Computed values

B2 FeRh by DFT-HSE06 -> calculated band gap Eg 0.00 eV
1T-TaS2 by HSEsol -> calculated band gap Eg 0.00 eV
rubidium potassium gold phosphide (RbKAuP) (space group P2_1/m, no. 11) by TPSSh -> calculated band gap Eg 1.46 eV
PbCd2SSe2 (space group Cm, no. 8) by SCAN -> calculated band gap Eg 1.89 eV
zirconium titanium tungsten telluride (ZrTiWTe6) (space group P-31c, no. 163) by DFT (LDA) -> calculated band gap Eg 0.00 eV
Ti-Cr compound Ti2Cr (space group I4/mmm, no. 139), -3% (001) biaxial strain by DFT-HSE06 -> calculated band gap Eg 0.00 eV
Li2Ta2SeTe3 (space group P3m1), at 2 GPa by r2SCAN0 -> calculated band gap Eg 1.69 eV
CuGaTeS (space group Cc), -2% biaxial strain in the (001) plane by DFT-HSE06 -> calculated band gap Eg 1.79 eV
Hf2ZrSnS8 (space group P2) by evGW0@PBEsol -> calculated band gap Eg 1.14 eV
Sc2TiC2 (space group C2/m) by LAK -> calculated band gap Eg 0.00 eV
PbSnO2Br2 (space group P4mm) by SCAN -> calculated band gap Eg 0.00 eV
Pb2MgSi2O7 (space group P-421m) by DD-r2SCANH -> calculated band gap Eg 5.09 eV
TlOI (space group Pmmn, no. 59) by HSE06+D3(BJ) -> calculated band gap Eg 0.87 eV
C6Br4O6Ru2 (space group C2/m, no. 12) by r2SCAN0+SOC -> calculated band gap Eg 4.46 eV
Cu2SiSe4 (space group I-42m), +0.8% biaxial strain in the (110) plane by PBEsol+DMFT -> calculated band gap Eg 0.00 eV
tantalum telluride (TaTe2) (space group R3m, no. 160), under 6 GPa by HSE12s -> calculated band gap Eg 0.00 eV; vs expt.: TaTe2 (C2/m) at ambient pressure: band gap 0 eV (metallic, no gap)
cesium titanium selenide (CsTiSe2) (space group C2/c, no. 15), (100) plane strained biaxially by -3%, remaining dimensions unchanged by DFT-PBEsol -> calculated band gap Eg 0.16 eV
SbAsSe (space group P4/nmm, no. 129) by DFT-PBEsol -> calculated band gap Eg 0.00 eV
MoO3-II, -3% uniaxial deformation along [100] by M08-SO -> calculated band gap Eg 5.62 eV; vs expt.: unstrained MoO3 (orthorhombic alpha-MoO3, Pnma): band gap 3.2 eV
La-Li-Al-Pb compound La2Li3AlPb4 (space group P-4m2, no. 115) by DFT-HSE06 -> calculated band gap Eg 0.00 eV
Ba2Cu2PAs (space group P-6m2, no. 187), +3% (10-10) biaxial strain by DFT-HSE06 -> calculated band gap Eg 0.00 eV
Sn2Si5C (space group I-4, no. 82) by PBE0 -> calculated band gap Eg 1.51 eV
Pd-Cu-Sn compound Pd4Cu3Sn2 (space group C2/m, no. 12) by DFT-PBEsol -> calculated band gap Eg 0.00 eV
cubic perovskite CsMnCl3, -1.5% (001) biaxial strain by DFT-r2SCAN -> calculated band gap Eg 3.64 eV
hafnium oxide (HfO) (space group P-62m, no. 189), -3% uniaxial deformation along [11-20] by optB88-vdW (remark: doubtful: the gap is so narrow that the bands may be crossed or inverted) -> calculated band gap Eg 0.02 eV
Ag2CdSiSe4 (space group Pmn2_1, no. 31) by DFT-r2SCAN -> calculated band gap Eg 0.86 eV
Sc6Ru4FeCo (space group P4/mmm) by DFT (LDA) -> calculated band gap Eg 0.00 eV
HCl (space group Pnma, no. 62) by TASK -> calculated band gap Eg 8.36 eV
yttrium copper sulfide (YCuS2) (space group C2/m, no. 12), lattice parameters set to YCuSe2 values by DFT-HSE06 -> calculated band gap Eg 2.81 eV
Ir-Cu compound Ir5Cu (space group P4/mmm, no. 123) by EV93 -> calculated band gap Eg 0.00 eV
zinc telluride (ZnTe) (space group P4_2/mnm, no. 136), shear strain of +4.5% between the [110] and [001] directions by DFT-HSE06 -> calculated band gap Eg 2.18 eV; vs expt.: unstrained ZnTe (cubic, F-43m): band gap 2.28 eV (300 K, direct)
barium platinum oxide (Ba6Pt5O15) (space group R32, no. 155), lattice parameters set to Ba6Ni5O15 values by HSE12s (remark: doubtful: a missing or small moment may come from starting with too little spin, or none) -> calculated band gap Eg 1.35 eV